Simulation summary

Ga5AlAs6 (R3) | HSE06@PBE | calculated smallest direct gap 1.354 eV
CoZnO2 (Cm) | PBE | volume 12 Å³ per atom
antifluorite lithium sulfide | PET-MAD-S 1.6 (machine-learned potential) | volume 15 Å³ per atom [expt.: volume 15.62 Å³/atom (diffraction)]
SbBN2 (R3m) | PBEsol | density 6.372 g/cm³ | mean distance to the nearest neighbour 1.725 Å | lattice constant a 2.879 Å | lattice constant c 17.49 Å | mean distance from the Sb site to its 4 nearest neighbours 2.240 Å
WTi2ReS8 (P-6m2), under biaxial strain of +1.6% in the (0001) plane | PBE+D3(BJ) (remark: doubtful: the average over energy may be far from the value at the Fermi level itself, and can even change the other way) | density of states within about 0.4 eV of the Fermi level 0.368 states/eV per atom | spin polarisation near the Fermi level 7.72 %
RbSrLaTeO6 (F-43m), biaxially strained by +1.6% in the (111) plane, cell otherwise fixed | PET-OMAD-S (machine-learned potential) (remark: doubtful: the cells may differ in a second way, such as a distortion that only some of them made, so their differences needn't come from the stated change) | energy relative to the unstrained cell -8.192 meV/atom | mean in-plane stress, positive in tension 1.838 GPa
Ca2In (Pnma), biaxially strained by +2% in the (001) plane, cell otherwise fixed | PBEsol | mean distance to the nearest neighbour 3.254 Å | shortest distance from Ca to its first shell of neighbours 3.200 Å | longest distance from Ca to its first shell of neighbours 4.006 Å
α-lead orthovanadate | PBEsol | volume 15 Å³ per atom [expt.: Pb3V2O8 (R-3m): volume 16.27 Å³/atom (diffraction)]